As measured, Ga4PAs3 (alloy, F-43m) has a band gap of 1.72 eV (film, photoluminescence). We ran DFT-HSE06 on a neutral P-on-Ga antisite (site 7 of 8) in Ga4PAs3 in P3m1 (48-atom cell) and found that its calculated maximum bandgap in the neighbourhood of the Fermi energy is 0.416 eV, its calculated energy gap between occupied and unoccupied states is 0.410 eV, its total magnetic moment per cell is 0.000 μB and its maximum atom-resolved spin moment is 0.000 μB.
We ran DFT (LDA) on AlPSe3 in R3 and found that its harmonic mean of the directional hole effective masses is 0.523 m0.
When a H dopant on an O site (H(O)) (4-fold site) in Ti4O5 in I4/m (substituted fraction x = 1/20) is calculated with GFN1-xTB (tight binding), the DOS within ~0.4 eV of E_F is 2.029 states/eV per atom.
We ran HSEsol on a neutral Br vacancy (next to 1 Mn and 2 V) in V2MnBr6 in C2/m (27-atom cell) (remark: not the ground state) and found that its calculated maximum bandgap in the neighbourhood of the Fermi energy is 1.740 eV, its calculated energy gap between occupied and unoccupied states is 1.740 eV, its total magnetic moment per cell is 34 μB and its maximum atom-resolved spin moment is 4.676 μB.
We ran HSE12 on a (100) film of MgZn3O4 (about 11 Å thick, with Cd for the outermost Zn) and found that its ionization potential (IP) is 4.14 eV.
We ran HSE12 on a Sb dopant on a Pb site (Sb(Pb)) in MgPbSn2Te4 in P2/m (substituted fraction x = 1/4) and found that its calculated energy gap between occupied and unoccupied states is 0.000 eV and its maximum atom-resolved spin moment is 0.392 μB.
When CdZn4O5 in I-4 is calculated with DFT-HSE06, the E_f is -1.42 eV atom⁻¹.
When the (10-10) surface of AuRhO2 in P63/mmc (13.3 Å film) is calculated with DFT-PBEsol, the calculated bandgap energy is 0.00 eV.
We ran DFT-r2SCAN on a neutral La monovacancy (V(La)) (site 2 of 3) in La3LuO6 in Pm (supercell of 30 atoms) and found that its maximum atom-resolved spin moment is 0.658 μB.
We ran DFT-HSE06 on Mn substituting for V (next to 2 Ti, 3 V and 9 W) in Ti2V5W5 in P3m1 (1 in 15) and found that its substitutional energy is 1.60 eV.
When a S dopant on an O site (S(O)) (next to 1 Ir) in La2IrO5 in I-4 (substituted fraction x = 1/20) is calculated with HSEsol, the DOS within ~0.4 eV of E_F is 0.004 states/eV per atom, the total magnetic moment per cell is 0.000 μB and the maximum atom-resolved spin moment is 1.367 μB.
We ran DFT-HSE06 on the (010) surface of Cs2Li3Br5 in C2/m (8.7 Å film) and found that its surface formation energy is 0.12 J m⁻².
When the (001) surface of LaAuS2 in Pmma (11.5 Å film) is calculated with DFT-PBEsol, the electron affinity (EA) is 3.71 eV.
We ran DFT-r2SCAN on In3Ga3Al4P6Sb4 in Cm and found that its E_f is -0.33 eV atom⁻¹.
When Rb5Cl4I (100) in C2/m (13.6 Å slab) is calculated with DFT-HSE06, the calculated lowest direct bandgap is 4.064 eV.
We ran HISS on a neutral Co vacancy in a sheet of CoTeI (36-atom cell) (remark: doubtful: the cells may be in different spin or electronic states, so their differences needn't come from the stated change) and found that its electron affinity (EA) is 4.88 eV.